r2SCAN gives W3AlN6 (space group C2/m) a formation energy of -0.7 eV/atom.
r2SCAN+U gives caesium superoxide (CsO2) (space group Fmmm) a formation energy of -1.0 eV/atom. As measured, Cs2O4 (I4/mmm) has a formation enthalpy of -141.46 kcal/mol.
r2SCAN+rVV10 predicts that PbEu2I6 (space group R-3m) has a formation energy of -1.5 eV/atom.
r2SCAN+U gives MnBe2O3 (space group Aea2) a formation energy of -2.6 eV/atom.
r2SCAN gives Ga2Be5Os13 (space group P-6m2) (spin-unpolarized) a formation energy of 0.1 eV/atom.
r2SCAN predicts that LiFe6Sn2Ge4 (space group P6/mmm) has a formation energy of 0.0 eV/atom.
r2SCAN+rVV10 gives LaHBr (space group R-3m) a formation energy of -1.5 eV/atom.
r2SCAN+rVV10 gives CaH2B2O5 (space group Pmn2_1) a formation energy of -2.3 eV/atom.
PBE predicts that L12 Ru3Nb has a formation energy of -0.1 eV/atom.
r2SCAN gives IrRuO4 (space group I4_1md) a formation energy of -1.1 eV/atom.
r2SCAN gives ScLaF6 (space group C2) a formation energy of -4.3 eV/atom.
PBE predicts that Fe3U3Sb4 (space group I-43d) has a formation energy of -0.3 eV/atom.
r2SCAN+U+rVV10 gives MnTcBr6 (space group R-3) a formation energy of -0.8 eV/atom.
r2SCAN gives Rh4PbAs3 (space group Imm2) a formation energy of -0.5 eV/atom.
r2SCAN predicts that NpAgKS3 (space group Cmcm) has a formation energy of -1.5 eV/atom.
r2SCAN+rVV10 gives Tl6InAs3 (space group P-1) (no spin) a formation energy of 0.0 eV/atom.
r2SCAN gives NaSbTe2 (space group Fdd2) a formation energy of -0.5 eV/atom.
PBE gives MoNi6Rh2 (space group P-31m) a formation energy of 0.0 eV/atom.
r2SCAN predicts that CuZn5Ga (space group C2/m) (no spin) has a formation energy of 0.0 eV/atom.
r2SCAN+rVV10 gives Hg2MgBaO4 (space group I4/mcm) a formation energy of -1.7 eV/atom.
r2SCAN predicts that Mn2RhIr (space group I4/mmm) has a formation energy of -0.4 eV/atom.
r2SCAN predicts that Cu3Pt2Ca (space group P6/mmm) has a formation energy of -0.4 eV/atom.
r2SCAN predicts that MnLi2N2H2 (space group Ibam) has a formation energy of -0.5 eV/atom.
r2SCAN+U predicts that Fe4Sr4O11 (space group Cmmm) has a formation energy of -2.3 eV/atom.
r2SCAN gives FeLi2O2 (space group Immm) a formation energy of -1.8 eV/atom.
PBEsol gives Tl2Hg3S4 (space group P3m1) a formation energy of -0.2 eV/atom.
r2SCAN gives rhombohedral yttrium oxide fluoride a formation energy of -4.2 eV/atom. When it is measured, the formation enthalpy is -1235 kJ/mol, or -4.266 eV/atom (powder, 298 K, oxide melt drop solution calorimetry).
PBE predicts that MoNaF4 (space group P2/c) has a formation energy of -2.4 eV/atom.
r2SCAN gives HgZrAs2O6 (space group R-3) a formation energy of -1.8 eV/atom.
PBE gives Sr3As2S (space group P-62m) a formation energy of -1.3 eV/atom.
r2SCAN gives sodium tetrafluoroaurate(III) (NaAuF4) (space group P4_2/m) a formation energy of -1.8 eV/atom.
r2SCAN+U gives NiSnB2O6 (space group R-3) a formation energy of -2.2 eV/atom.